Calculated properties

| compound | space group | system | theory | remark | result | experimental value |
|---|---|---|---|---|---|---|
| B2 AlRu | - | uniaxial strain ε = +1.2% along [001] | SevenNet-l3i5 (machine-learned potential) | without LO-TO splitting | ω_max(Γ) 237 cm⁻¹ | - |
| rhombohedral C2CdS6Zn | R-3, No. 148 | - | PET-OMat-S (machine-learned potential) | - | incompressibility 51 GPa | - |
| tetragonal ordered Hf0.75Zr0.25O2 | P-42m, No. 111 | - | GGA-PBE | - | average electron effective mass 0.91 mₑ | - |
| theta-TaN | P-6m2 | -4.5% biaxial strain in the (0001) plane | PET-MAD-S 1.6 (machine-learned potential) | - | strain energy 104.0 meV/atom; average in-plane stress (tensile positive) -38.25 GPa | - |
| Ge3Si | R3m | -1.2% biaxial strain in the (11-20) plane | HSEsol | - | calculated min. direct gap 0.927 eV | - |
| LaNi2Si3 | P6/mmm | +0.8% biaxial strain in the (0001) plane | GGA-PBEsol | - | out-of-plane strain normal to (0001) -0.541 % | - |
| cubic CuGeMg2 | F-43m, No. 216 | - | GGA-PBE | - | minimum optical phonon frequency ω_min at the Γ point (imaginary modes negative) 47.88 cm⁻¹ | - |
| tetragonal Te8WZr | P422, No. 89 | - | GGA-PBE | - | volume 30.7 A^3/atom | - |
| trigonal C4Ge2Si3Sn3 | P3m1, No. 156 | - | rev-vdW-DF2 | - | volume 16.8 A^3/atom | - |
| orthorhombic LaO6Sn2Ta | Pmm2, No. 25 | - | SevenNet-0 (machine-learned potential) | - | minimum optical phonon frequency ω_min at the Γ point (imaginary modes negative) -181.1 cm⁻¹ | - |
| Hf2S6Sn | - | 2D slab, lattice parameters set to Hf2TiS6 values | GGA-PBEsol | - | ionization potential 6.24 eV | - |
| W3Re | P2/m | +1% biaxial strain in the (001) plane | EAM (force field) | - | volume 15.3 A^3/atom | - |
| tetragonal GeSi2Sr | P4/mmm, No. 123 | under 0.5 GPa pressure | PBE+SOC | doubtful | N(E) within ~0.2 eV of EF 0.262 states/eV per atom; mean Fermi velocity ⟨vF⟩ 6.390 10⁵ m/s | - |
| rhombohedral C4GeSi4Sn | R3m, No. 160 | - | SevenNet-0 (machine-learned potential) | without LO-TO splitting | ω_max(Γ) 821 cm⁻¹ | - |
| WSe3 | P6/mmm | - | PET-MAD-S 1.6 (machine-learned potential) | - | incompressibility 71 GPa | - |
| Sr2NiTeO6 | I4/m | - | r²SCAN | not the ground state | volume 12.4 A^3/atom | Sr2NiTeO6 (C2/m): volume = 12.33 Å³/atom (diffraction) |
| trigonal Ge2SnZr | P3m1, No. 156 | - | GGA-PBE | - | crystal density 6.055 g/cm3; average nearest-neighbour interatomic distance 2.801 Å; length of lattice vector a 4.371 Å; c lattice constant 5.888 Å; mean bond length between the Zr site and its 4 nearest neighbours 2.785 Å | - |
| Ba2Hf2O5S | I4/mmm | -1.5% uniaxial strain along [110] | GGA-PBE | - | length of lattice vector a 5.925 Å; c lattice constant 9.289 Å; crystal density 7.575 g/cm3; average nearest-neighbour interatomic distance 2.315 Å; min. O–1NN distance 2.082 Å; largest O–ligand distance in the first coordination shell 2.135 Å | - |
| Hf2TiVO8 | P2/m | +4.5% shear strain between [001] and [010] | GGA-PBE | - | total magnetic moment per atom 0.08 μB/atom | - |
| InGa4N5 | R3m | - | PET-OMat-S (machine-learned potential) | - | ΔHf -0.36 eV/atom | - |
| cubic GeHf | F-43m, No. 216 | - | GGA-PBEsol | - | volume 27.2 A^3/atom | - |
| cubic AgCuO | F-43m, No. 216 | - | SevenNet-0 (machine-learned potential) | - | volume 13.7 A^3/atom | - |
| BaSnO2 | P4mm | - | LDA | without LO-TO splitting | ω_max(Γ) 344 cm⁻¹ | - |
| trigonal PtS4Sn | P-3m1, No. 164 | - | LDA | - | average electron effective mass 0.40 mₑ | - |
| BaTiO3 | Amm2 | -1.6% biaxial strain in the (001) plane | rigid-ion Morse (force field) | doubtful | volume 12.5 A^3/atom | unstrained BaTiO3 (Amm2): volume = 12.87 Å³/atom (diffraction) |
| HfZr2TiO8 | Amm2 | - | GGA-PBEsol | - | calculated min. direct gap 2.899 eV | - |
| trigonal ordered MoS0.5Se1.5 | P-3m1, No. 164 | P-3m1 ordering, 20% unlike pairs | PBE+D3(BJ) | - | total energy with respect to the P-6m2-ordered phase -1.572 meV/atom | - |
| WMoS2Se2 | Pm | -3% biaxial strain in the (001) plane | HSE06@PBE | - | calculated VBM–CBM gap 1.31 eV | WMoS2Se2 (alloy, P63/mmc): optical gap = 1.74 eV (nanostructure, UV-Vis absorbance) |
| B1 CTa | - | - | GGA-PBE | - | N(E) within ~0.2 eV of EF 0.321 states/eV per atom; mean Fermi velocity ⟨vF⟩ 9.443 10⁵ m/s; G_Hill 223.7 GPa; Hill-averaged Young's modulus 546.8 GPa; elastic constant C11 732.5 GPa; elastic constant C12 126.1 GPa | shear modulus = 216 GPa (room-temperature experiment of Brown et al. 1966), Young's modulus = 560 GPa, C11 = 550 GPa (B1, single crystal, neutron data), C12 = 150 GPa (B1, single crystal, neutron data) |
| tetragonal ReS4Tl | I41/amd, No. 141 | - | PET-OMAD-S (machine-learned potential) | - | volume 28.3 A^3/atom | - |
| Cr2F5 | C2/c | - | GGA-PBE | - | mean bond length between the F site and its 2 nearest neighbours 1.950 Å | - |
| tetragonal CHf2Si | P4/mmm, No. 123 | - | PET-OMAD-S (machine-learned potential) | without LO-TO splitting | ω_max(Γ) 452 cm⁻¹ | - |